Formula & Space group & Theory & Remark & Result & measured \\
\hline
AuScLu & Pnma & r²SCAN & - & net magnetization 0.00 μB/atom & - \\
CdAuNa & Pnma & r²SCAN & - & volume per atom 22.8 A^3/atom & - \\
Se$_6$Br$_2$Cl$_2$ & P$\bar{1}$ & r2SCAN+rVV10 & - & heat of formation -0.15 eV/atom & - \\
Zr$_2$N$_2$Se & P6$_3$/mmc & r2SCAN+rVV10 & - & ρ$_{calc}$ 6.32 g/cm3; E$_{hull}$ (compound itself excluded from the hull) -162 meV per atom; atomisation energy per atom 6.80 eV/atom & - \\
Hf3Ni4Sb4 & I-42m & r²SCAN & - & heat of formation -0.67 eV/atom & - \\
Tl3GaF6 & C2/m & r2SCAN+rVV10 & - & shear modulus G 8 GPa; Young's modulus 22 GPa & - \\
Eu$_2$CN$_2$F$_2$ & P$\bar{3}$m1 & r²SCAN & - & calculated bandgap 0.34 eV & - \\
Cu$_2$NaO$_2$ & Pnma & r2SCAN+rVV10 & the magnetic order is undecided & net magnetization 0.00 μB/atom & - \\
TaCo$_3$O$_6$ & P1 & r2SCAN+U & - & volume per atom 10.6 A^3/atom & - \\
CrNiS$_2$ & R3m & r²SCAN & - & heat of formation -0.72 eV/atom & - \\
Cs7PdAsP & Amm2 & r²SCAN & - & calculated bandgap 0.00 eV & - \\
SnTl$_4$Se$_3$S & P$\bar{1}$ & r2SCAN+rVV10 & - & net magnetization 0.00 μB/atom & - \\
lithium zinc thiophosphate & I$\bar{4}$ & evGW0 & - & calculated bandgap 4.63 eV & optical gap 3.38 eV (at an unstated temperature) \\
ThBiY$_3$Se$_5$ & Cmmm & r2SCAN+rVV10 & - & ρ$_{calc}$ 5.90 g/cm3; E$_{hull}$ (compound itself excluded from the hull) 294 meV per atom; atomisation energy per atom 5.19 eV/atom & - \\
ilmenite-type magnesium titanate & - & G0W0@r2SCAN, before the exciton & - & calculated G0W0 band gap without excitonic effects 5.91 eV & - \\
FeVMoO7 & P-1 & r2SCAN+U & - & maximum on-site magnetic moment 3.86 Bohr magnetons; saturation magnetisation μ_0M_s 0.00 T; energy of the lowest non-ferromagnetic order relative to the ferromagnetic state -11 meV per magnetic atom & - \\